| Compound | Space group | System | Method | Remark | Result | experimental value |
|---|---|---|---|---|---|---|
| Co3Cu3Fe2 | P-4m2 | - | SevenNet-0 (machine-learned potential) | - | E_form 0.11 eV/atom | - |
| In | Fm-3m | - | vdW-DF-C09 | - | average volume per atom 26.0 A^3/atom | In (I4/mmm): volume 25.49 Å³/atom (diffraction) |
| CuPt | Pm-3m | - | MS2 | - | E_form -0.08 eV/atom | - |
| FNPbSn | - | two-dimensional structure, +2.4% equibiaxial in-plane strain | DFT-PBEsol | doubtful | E_vac − E_VBM 4.88 eV | - |
| AlAsPSb | P3m1 | - | DFT (LDA) | without LO-TO splitting | maximum zone-center phonon frequency (no LO-TO splitting) 481 cm⁻¹ | - |
| t-HfO2 | - | (001) in-plane biaxial strain of +2% | vdW-DF-cx | - | calculated direct gap Eg,dir 4.271 eV | unstrained HfO2 (monoclinic, P21/c): smallest direct gap 5.61 eV (powder, 300 K, diffuse reflectance) |
| Se4SnZr | C2/m | uniaxial strain ε = +1% along [001] | PBE+D3(BJ) | doubtful | near-Fermi-level density of states (DOS, window half-width ≈ 0.2 eV) 0.251 states/eV per atom | - |
| GeHf3O8 | P-43m | (111) in-plane biaxial strain of +2% | vdW-DF | doubtful | reciprocal of the direction-averaged inverse hole effective mass 2.012 mₑ | - |
| RuNiGe4 | R-3m | +1% uniaxial strain along [11-20] | PET-MAD-S 1.6 (machine-learned potential) | - | E_strain 0.277 meV per atom; applied uniaxial stress (σ > 0 for tension) 0.559 GPa | - |
| GeI2LaLu | - | two-dimensional structure, -1.2% equibiaxial in-plane strain | DFT-PBEsol | - | E_strain 2.459 meV per atom; average in-plane stress (tensile positive) -1.023 N/m | - |
| Ta2TiSi6 | C222 | - | DFT-PBEsol | doubtful: it includes the strain energy of another functional's geometry | E_form -0.62 eV/atom | - |
| Co2O4Sn | Imma | at the lattice parameters of Co2RuO4 | DFT-PBE | - | average nearest-neighbor distance 1.923 Å; mean bond length between the Sn site and its 6 nearest neighbours 2.033 Å | - |
| Cd2SSe | R3m | (0001) in-plane biaxial strain of +1.5% | vdW-DF | - | electron band mass 0.07 mₑ | - |
| AlBiO6Sr2 | Fm-3m | at the lattice parameters of Sr2AlTaO6 | hybrid DFT (HSE06) | - | calculated direct gap Eg,dir 2.099 eV | - |
| cubic CdF3Rb | Pm-3m | [001], [110] shear strain component = +0.75% | DFT-PBEsol | - | electron band mass 0.42 mₑ | - |
| CdZnSe2 | P3m1 | - | DFT-PBEsol | - | E_form -0.59 eV/atom | - |
| Ge2HfO8Sn | I-4 | - | DFT-PBEsol | - | electron band mass 0.28 mₑ | - |
| rock-salt CaSe | Fm-3m | - | DFT (r2SCAN) | - | reciprocal of the direction-averaged inverse hole effective mass 0.430 mₑ | - |
| CoCuPtTi | Pmmm | - | DFT-PBEsol | doubtful | near-Fermi-level density of states (DOS, window half-width ≈ 0.2 eV) 0.228 states/eV per atom | - |
| Cs2F6Si | Fm-3m | - | MS2 | - | average volume per atom 19.6 A^3/atom | volume 19.52 Å³/atom (diffraction) |
| InAl5N5P | P3m1 | - | MACE-MPA-0 (machine-learned potential) | - | lowest zone-center optical phonon frequency (negative if imaginary) 56.34 cm⁻¹ | - |
| A15 Cr3Si | - | (111) in-plane biaxial strain of -1.2% | LAK | - | average volume per atom 11.4 A^3/atom | unstrained Cr3Si (Pm-3n): volume 11.81 Å³/atom (diffraction) |
| Si4Ti3V | Pm | under an applied pressure of 15 GPa | PET-OMat-S (machine-learned potential) | - | average volume per atom 13.3 A^3/atom | - |
| N8Si3Zr3 | R3 | (0001) in-plane biaxial strain of +2.4% | mBJ | - | calculated band gap Eg 3.18 eV | - |